Computed values

Within r²SCAN, GdBaO3 (No. 74) is found to have a V_zz at the Ba nucleus of -6.46 ×10²¹ V/m², an electric field gradient asymmetry η at the barium nucleus of 0.65, a Ba NQCC (absolute value) of 36.9 MHz, a highest pure quadrupole resonance frequency of barium of 19.7 MHz, a V_zz at the Gd nucleus of -3.77 ×10²¹ V/m² and an electric field gradient asymmetry η at the gadolinium nucleus of 0.36.

Within r²SCAN, PtIr2V (No. 40) is found to have a nearest-neighbour V–Ir distance of 2.67 Å, a minimum Ir–Ir interatomic distance of 2.68 Å and a nearest-neighbour Ir–Pt distance of 2.68 Å.

Within r²SCAN, AgCuBa2 (No. 38) is found to have a bare conduction-electron plasma energy E_p of 3.58 eV, a minimum unscreened ħω_p over polarizations of 2.93 eV, a lowest volume plasmon energy E_p of 5.59 eV, a plasmonic quality factor −ε_1/ε_2 at 633 nm of 0.72, a total solar absorptance of an opaque surface of 43 % and a luminous transmittance T_lum for a 10 nm thin film of 47 %.

PaTlK2Te4 (No. 10) was studied in r2SCAN+rVV10, where its energy above the convex hull equals 13 meV atom⁻¹, its energy of cohesion equals 3.65 eV/atom, its density equals 5.66 g cm⁻³ and its formation energy per atom including spin-orbit coupling equals -1.015 eV/atom.

Pt2NiLiO6 (No. 12) was studied in r2SCAN+U, where its E(VB) − E(VB−1) in the spin channel of the valence-band maximum equals 0.00 eV.

Within GW (G0W0 from r2SCAN), ferroelectric lithium tantalate is found to have a calculated smallest direct band-gap energy E_g,dir of 5.93 eV, a spectral weight of the quasiparticle peak at the VBM of 0.76, a QP weight at the CBM of 0.81, a calculated E_g^SOC of 5.77 eV and a calculated minimum vertical band gap in the presence of SOC of 5.80 eV. Measurements on LiTaO3 (R3c) find a smallest direct gap of 4.9 eV (298 K) and a band gap of 4.64 eV (optical absorption edge).

CuScY (No. 189) was studied in r²SCAN, where its average volume per atom equals 22 Å3/atom.

Within r²SCAN, potassium trifluoroargentate(II) (No. 62) is found to have a mean Bader charge on potassium atoms of 0.90 e, a mean Bader charge on silver atoms of 1.23 e and a mean Bader charge on fluorine atoms of -0.71 e.

sarcopside-type nickel phosphate (No. 14) was studied in HSE, where its magnitude of the largest Ni magnetic moment within atomic spheres equals 1.73 μ_B.

Ba2TiO4 (I4/mmm) was studied in r2SCAN + SOC, where its energy separation of the spin-split valence bands equals 0.00 meV, its spin-splitting parameter α of the valence band equals 0.00 eV Å, its CB spin splitting equals 0.00 meV and its spin-splitting coefficient α for conduction electrons equals 0.00 eV Å.

AuRb3Te2 (No. 167) was studied in r2SCAN+rVV10, where its pressure coefficient of the band gap dE_g/dP equals 148 meV/GPa, its calculated volume deformation potential of the band gap a_V equals -2.22 eV, its calculated derivative of the smallest direct gap with respect to ln V equals -1.75 eV and its B equals 15.0 GPa.

Within HSE, Cr2MnO8 (No. 147) is found to have a calculated smallest direct band-gap energy E_g,dir of 2.91 eV.

Within r²SCAN, AlInMg5 (No. 15) is found to have a reflectivity at 450 nm of 86 %, a reflectivity at 550 nm of 85 %, a reflectivity at 633 nm of 84 % and a reflectivity at 650 nm of 84 %.

Co2O5P (No. 141) was studied in r2SCAN+U, where its average Bader volume of Co equals 8.5 Å^3, its average Bader volume of P equals 2.8 Å^3 and its average Bader volume of O equals 13.4 Å^3.

Within r2SCAN+rVV10, Sr6TeSe3S2 (No. 12) is found to have a pressure coefficient of the band gap dE_g/dP of -58.5 meV/GPa, a calculated volume deformation potential of the band gap a_V of 2.71 eV, a calculated derivative of the smallest direct gap with respect to ln V of 2.61 eV and a B of 46.4 GPa.

Within r²SCAN, cesium platinide (No. 194) is found to have a calculated minimum vertical band gap in the presence of SOC of 1.58 eV.

Within r²SCAN, Fe6V7B8 (No. 175) is found to have a minimum B–B interatomic distance of 1.76 Å, a nearest-neighbour Fe–B distance of 2.09 Å and a nearest-neighbour V–B distance of 2.22 Å.

Within r2SCAN shifted to the HSE06 gap, InY3Rb4O8 (No. 166) is found to have a lowest photon energy with direct absorption coefficient α_dir ≥ 1 μm⁻¹ of 4.50 eV, a calculated E_onset − E_g of 0.19 eV, a lowest photon energy with direct absorption coefficient α_dir ≥ 10 μm⁻¹ of 5.42 eV, a direct absorption coefficient at 589 nm of 0.00 per μm and a limiting efficiency of a 0.5-micrometre-thick solar cell based on the direct absorption spectrum of 0.0 %.

Within r²SCAN, SrAu2Ge (Cmcm) is found to have a mean Bader charge on strontium atoms of 1.42 e, a mean Bader charge on gold atoms of -0.73 e and a mean Bader charge on germanium atoms of 0.03 e.

Within r²SCAN, Cu3MgSr2Ge4 (No. 115) is found to have a mean Bader charge on strontium atoms of 1.37 e, a mean Bader charge on magnesium atoms of 1.54 e, a mean Bader charge on copper atoms of -0.31 e and a mean Bader charge on germanium atoms of -0.84 e.

Within HSE, Sr2InMoO6 (I4/mmm) is found to have a calculated smallest direct band-gap energy E_g,dir of 1.66 eV.

Zn9Au3La (No. 12) was studied in r²SCAN, where its mean Bader charge on lanthanum atoms equals 1.48 e, its mean Bader charge on gold atoms equals -0.89 e and its mean Bader charge on zinc atoms equals 0.13 e.

Within r²SCAN, Y2AgZn2 (C2/m) is found to have a hyperbolic window width of 0.00 eV and a mean imaginary part of the interband dielectric function from 800 to 2500 nm of 50.

TiCr3Li3O8 (No. 166) was studied in r2SCAN+U, where its calculated energy band gap equals 2.7 eV.